Simulation summary

DFT-r2SCAN gives MnSc<sub>7</sub>Cl<sub>12</sub> (space group R-3, #148) a cell volume per atom of 23.5 Å³/atom.
DFT-r2SCAN gives Fe4NiIr2 (space group C2/c) a cell volume per atom of 12.6 Å³/atom.
DFT-r2SCAN gives UNF (space group P4/nmm, #129) a cell volume per atom of 14.7 Å³/atom.
r2SCAN+U gives BaMnF<sub>4</sub> (barium manganese fluoride) (space group I4/mcm, #140) a cell volume per atom of 16.9 Å³/atom. In the lab, BaMnF4 (Cmc21) shows a volume of 16.13 Å³/atom (296 K, diffraction).
r2SCAN+rVV10 predicts that CsYZnBr<sub>6</sub> (space group P312, #149) has a cell volume per atom of 37.8 Å³/atom.
DFT-r2SCAN gives YHO (yttrium hydride oxide) (space group R-3m, #166) a cell volume per atom of 12.6 Å³/atom.
r2SCAN+rVV10 predicts that Cs3ZnCl5 (space group I4/mcm) has a cell volume per atom of 33.1 Å³/atom. Experiment gives it a volume of 34.39 Å³/atom (292 K, diffraction).
DFT-r2SCAN predicts that Zr<sub>6</sub>Fe<sub>2</sub>Pd (space group Immm, #71) has a cell volume per atom of 19.5 Å³/atom.
r2SCAN+rVV10 gives C10H6B2N4F4 (space group C2/m) a cell volume per atom of 10.1 Å³/atom. In the lab, it shows a volume of 11.02 Å³/atom (295 K, diffraction).
r2SCAN+rVV10 gives Tl3BiSc2Se6 (space group C2/m) a cell volume per atom of 27.0 Å³/atom.
DFT-r2SCAN gives ScNi<sub>2</sub>Si<sub>3</sub> (space group I4/mmm, #139) a cell volume per atom of 14.0 Å³/atom.
DFT-r2SCAN gives Ti<sub>2</sub>TaIn (space group P4/mmm, #123) a cell volume per atom of 18.4 Å³/atom.
DFT-r2SCAN predicts that LaCu<sub>2</sub>Zn (space group Pnma, #62) has a cell volume per atom of 18.3 Å³/atom.
DFT-r2SCAN gives IrCuZn<sub>3</sub> (space group C2/m, #12) a cell volume per atom of 13.3 Å³/atom.
DFT-r2SCAN gives Li<sub>2</sub>PtTeO<sub>6</sub> (space group Pnn2, #34) a cell volume per atom of 10.4 Å³/atom.
DFT-r2SCAN gives Mg<sub>6</sub>CrS<sub>8</sub> (space group Fm-3m, #225) a cell volume per atom of 18.3 Å³/atom.
DFT-r2SCAN predicts that Sr2MgGa3 (space group Fmmm) has a cell volume per atom of 26.4 Å³/atom.
DFT-r2SCAN predicts that Ba2PtSn3 (space group Fmmm) has a cell volume per atom of 33.1 Å³/atom.
DFT-r2SCAN gives Pd<sub>14</sub>SbAs (space group Amm2, #38) a cell volume per atom of 15.3 Å³/atom.
DFT-r2SCAN predicts that half-Heusler HoPtBi has a cell volume per atom of 24.7 Å³/atom.
r2SCAN+rVV10 gives La<sub>6</sub>Sn<sub>2</sub>AsSe<sub>3</sub> (space group C2/m, #12) a cell volume per atom of 31.0 Å³/atom.
DFT-r2SCAN gives Lu<sub>2</sub>Au<sub>2</sub>Sn (space group P4<sub>2</sub>/mnm, #136) a cell volume per atom of 22.0 Å³/atom.
DFT-r2SCAN gives Ag8SeS2 (space group C2/m) a cell volume per atom of 19.7 Å³/atom.
r2SCAN+rVV10 predicts that Nb2WTe4Se2 (space group R3m) has a cell volume per atom of 25.0 Å³/atom.
DFT-r2SCAN gives TaVFe<sub>4</sub> (space group F-43m, #216) a cell volume per atom of 12.9 Å³/atom.
DFT-r2SCAN predicts that ScTiIrGa (space group P4mm) has a cell volume per atom of 16.6 Å³/atom.
DFT-r2SCAN gives YbBiO<sub>4</sub> (space group P2/c, #13) a cell volume per atom of 12.7 Å³/atom.
DFT-r2SCAN gives Dy<sub>3</sub>Au<sub>3</sub>Sb<sub>4</sub> (space group I-43d, #220) a cell volume per atom of 24.1 Å³/atom.
DFT-r2SCAN predicts that beta-Cs<sub>2</sub>I<sub>4</sub>O<sub>11</sub> has a cell volume per atom of 19.4 Å³/atom. When it is measured, the volume is 19.29 Å³/atom (293 K, diffraction).
r2SCAN+rVV10 gives KBeScTe<sub>3</sub> (space group Cmcm, #63) a cell volume per atom of 29.3 Å³/atom.
r2SCAN+rVV10 predicts that CeCd<sub>3</sub>As<sub>3</sub> (space group Cmcm, #63) has a cell volume per atom of 25.6 Å³/atom.
r2SCAN+U+rVV10 gives Na<sub>3</sub>Mn<sub>2</sub>Cl<sub>8</sub> (space group C2/m, #12) a cell volume per atom of 23.1 Å³/atom.